With MACE-MPA-0 (machine-learned potential), we obtain for CaMg4Sc (space group F-43m) a ΔEf of -0.01 eV per atom.
With PBE, we obtain for La2TiMnS6 (space group Fm-3m) (remark: doubtful: it includes the strain energy of another functional's geometry) a ΔEf of -1.42 eV per atom.
With rev-vdW-DF2, we obtain for HfSi2 (space group Fm-3m) a ΔEf of 0.24 eV per atom.
Calculations on RuCo3GeSi3 (space group R3) with LDA (remark: doubtful: it includes the strain energy of another functional's geometry) yield a ΔEf of -0.59 eV per atom.
With r²SCAN, we obtain for ordered In2Sn0.5Si0.5O5 (space group Amm2) a ΔEf of -1.93 eV per atom.
Calculations on PbSnH8 (space group Amm2) with PET-OMAD-S (machine-learned potential) (remark: doubtful: it includes the strain energy of another functional's geometry) yield a ΔEf of 0.16 eV per atom.
In the lab, Y5Pb3 (P63/mcm) shows a formation enthalpy of -519 kJ/mol (give or take 0.037, by direct synthesis calorimetry). Calculations on Y5Pb3 (space group P63/mcm) with PBEsol yield a ΔEf of -0.68 eV per atom.
In experiments on MgO2 (Pa-3), the formation enthalpy is -148.9 kcal/mol, or -2.152 eV/atom (298 K). Calculations on MgO2 (space group I4_1/amd) with RPBE yield a ΔEf of -0.72 eV per atom.
With vdW-DF-cx, we obtain for MgSnSeTe (space group P4/mmm) a ΔEf of -0.71 eV per atom.
With SevenNet-l3i5+D3(BJ) (machine-learned potential), we obtain for anti-Ruddlesden-Popper Sr4P2O (space group I4/mmm) a ΔEf of -1.61 eV per atom.
With PBE, we obtain for ordered Cd0.5Zn0.5S0.5Se0.5 (space group R3m) (remark: doubtful: it includes the strain energy of another functional's geometry) a ΔEf of -0.68 eV per atom.
With SevenNet-l3i5 (machine-learned potential), we obtain for K2CuBiCl6 (space group Fm-3m) a ΔEf of -1.29 eV per atom.
With LDA, we obtain for ordered PbS0.5Se0.5 (space group R-3m) a ΔEf of -0.56 eV per atom.
With SevenNet-0 (machine-learned potential), we obtain for Hf2SnO6 (space group Immm) a ΔEf of -2.81 eV per atom.
With LDA, we obtain for Hg4Cr2As3I3 (space group Pm) (remark: doubtful: it includes the strain energy of another functional's geometry) a ΔEf of -0.01 eV per atom.
With PBEsol, we obtain for BaPbSn2O6 (space group Pmm2) (remark: doubtful: it includes the strain energy of another functional's geometry) a ΔEf of -1.77 eV per atom.